rhombohedral magnesium metagermanate in R3c by TASK -> calculated E_gap 4.42 eV; vs lab value: MgGeO3 (Pbca): optical gap 5.68 eV (polycrystal, 295 K, diffuse reflectance)
rhombohedral ZrAg2TeO6 in R-3 by an optimally tuned hybrid with spin-orbit coupling -> calculated E_gap 5.07 eV
Ba2PdO4 in I4/mmm by DFT-r2SCAN -> calculated E_gap 0.00 eV
orthorhombic Co2SrO4 in Pmmn by DFT-HSE06 -> calculated E_gap 4.02 eV